Computed values

Fe2Ir3Zn(101) slab [No. 123], 10.4 Å film
functional: PBEsol
surface energy: 2.7 J/m²

In5N2AsSb2 [Cm], (010) surface, 6.0 Å film
functional: PBEsol
computed smallest direct gap: 0.500 eV

Al3Pd5 [No. 55], Sn substituting for Pd (next to 6 Al and 7 Pd), 1 in 20
functional: SevenNet-0 (machine-learned potential)
substitution energy E_sub: 1.5 eV

ordered Sn0.2Ge0.8S0.8Te0.2(11-20) slab [No. 160], 5.8 Å film
functional: HSE06
computed smallest direct gap: 1.004 eV

BaCrO4 (barium chromate(VI)) [No. 141], (110) slab, 11.1 Å film
functional: HSE06
computed bandgap energy: 4.0 eV
observed: bulk BaCrO4 (Pnma): band gap 2.6 eV

LaMgY, thin (100)-oriented layer, about 8 Å thick
functional: PBEsol
electron work function: 3.0 eV

PuO2 (plutonium(IV) oxide) [No. 225], neutral Li in an interstitial position, 24-atom cell
functional: PBEsol
remark: doubtful
average DOS within approximately ±0.4 eV of the Fermi level: 1.144 states/eV per atom
spin polarisation in the vicinity of the Fermi level: 100 %

ordered PbS0.5Se0.5(100) slab [No. 69], 10.6 Å film
functional: PET-MAD-S 1.6 (machine-learned potential)
surface energy: 0.5 J/m²

In2PbF4 [I4/mmm]
functional: r2SCAN
conduction-band effective mass: 0.29 m_e

orthorhombic perovskite potassium niobium oxide, Se substituting for Nb, 1 in 6
functional: PBEsol
remark: doubtful: the cell isn't fully relaxed
net magnetic moment of the simulation cell (spin only): 0.173 μ_B
maximum spin magnetic moment on a single atom: 0.035 μ_B

Se8SnTaTi2 [No. 156], neutral Se monovacancy (site 5 of 8), 36-atom cell
functional: rVV10
average DOS within approximately ±0.4 eV of the Fermi level: 0.420 states/eV per atom

ZrRuPdGa [I-4m2], neutral Ru-on-Ga antisite, 32-atom cell, from the pure elements
functional: HSE06
remark: doubtful: it includes the strain energy of another functional's geometry
energy of formation: 2.0 eV

Al2CuTi [No. 8]
functional: PBEsol
average DOS within approximately ±0.4 eV of the Fermi level: 0.640 states/eV per atom

FeTa3 [No. 223], neutral antisite Ta on the Fe sublattice, 32-atom cell
functional: r2SCAN
average DOS within approximately ±0.4 eV of the Fermi level: 0.734 states/eV per atom

AlCo4Mn2Sn [No. 12]
functional: HSE06
average DOS within approximately ±0.4 eV of the Fermi level: 0.441 states/eV per atom
spin polarisation in the vicinity of the Fermi level: -46.00 %
maximum spin magnetic moment on a single atom: 3.986 μ_B

layered lithium niobite, Re substituting for Li, 1 in 8
functional: r2SCAN
a-axis length: 2.923 Å
⟨d⟩ from the doped site to its 6 NNs: 2.190 Å
lattice volume change on a per-atom basis: 1.523 %

CoIrIn4 [I422]
functional: LDA
remark: doubtful: it includes the strain energy of another functional's geometry
mixing energy relative to IrIn2 and CoIn2 in the I4/mcm structure: 14.69 meV per atom

B2GeV5 [No. 69], Zn substituting for Ge, 1 in 4
functional: BLYP
remark: doubtful: it includes the strain energy of another functional's geometry
substitution energy E_sub: 1.6 eV

Ge2MgO6Sn [No. 146], 2D slab, 3 layers
functional: HSE06
computed smallest direct gap: 4.147 eV

In2SnTeO8 [Cmmm], (010) surface, 7.0 Å film
functional: LDA
computed bandgap energy: 1.3 eV

CdSb2Sn(110) slab [No. 122], 9.2 Å film
functional: PBEsol
electron affinity χ: 4.4 eV

BiO2S4Sb3 [No. 8]
functional: r2SCAN
remark: doubtful: the cell and its end members may not have kept one structure
mixing energy relative to Bi2OS2 and Sb2OS2 in the Cmc21 structure: 2.656 meV per atom

Co2Mn3, thin (001)-oriented layer, about 9 Å thick ({11-21} on the underlying hexagonal axes)
functional: PBEsol+DMFT
largest persistent d-electron local moment in the paramagnet: 3.508 μ_B
largest instantaneous d-shell magnetic moment: 3.674 μ_B

BiSc5Te4(010) slab [No. 71], 11.7 Å film
functional: EV93
electron work function: 3.1 eV

C4Ca2Fe3Mn [No. 5]
functional: r2SCAN
remark: doubtful: it includes the strain energy of another functional's geometry
mixing energy relative to CaFe2C2 and CaMn2C2 in the Fddd structure: 7.856 meV per atom

La2Sb [No. 139]
functional: r2SCAN
a-axis length: 4.655 Å
cell length c: 18.29 Å
density: 6.696 g/cm^3
mean nearest-neighbor separation: 3.326 Å
shortest nearest-neighbor distance: 3.291 Å
observed: a = 4.629, c = 18.098 Å (diffraction), density 6.87 g/cm³ (298 K, X-ray density)

Sr2PtIn6 [P-3m1], (10-10) surface, 11.4 Å film
functional: PBEsol
surface energy: 0.6 J/m²

KLu2OP2Rb [No. 107]
functional: HSE06
cell volume per atom: 25 Å³ per atom

C3N3V2Zr4 [No. 156]
functional: PBEsol
a-axis length: 3.181 Å
cell length c: 15.17 Å

Ca3UO6 (tricalcium uranate) [No. 148], neutral U monovacancy (site 1 of 2), 40-atom cell
functional: PBEsol
mean outward relaxation of the nearest neighbours around the defect: -0.232 Å
displacement d_max of the most displaced host atom: 0.624 Å

Sn4PtS10 [P-3m1], neutral Sn vacancy (site 1 of 2), 45-atom cell
functional: HSE06+D3(BJ)
computed HOMO-LUMO gap: 0.556 eV

CCr5Ge3 [No. 193], Mn substituting for Cr (8-fold site), 1 in 20
functional: r2SCAN
remark: doubtful
average DOS within approximately ±0.4 eV of the Fermi level: 0.643 states/eV per atom
spin polarisation in the vicinity of the Fermi level: 34.91 %
net magnetic moment of the simulation cell (spin only): 37.87 μ_B
maximum spin magnetic moment on a single atom: 3.034 μ_B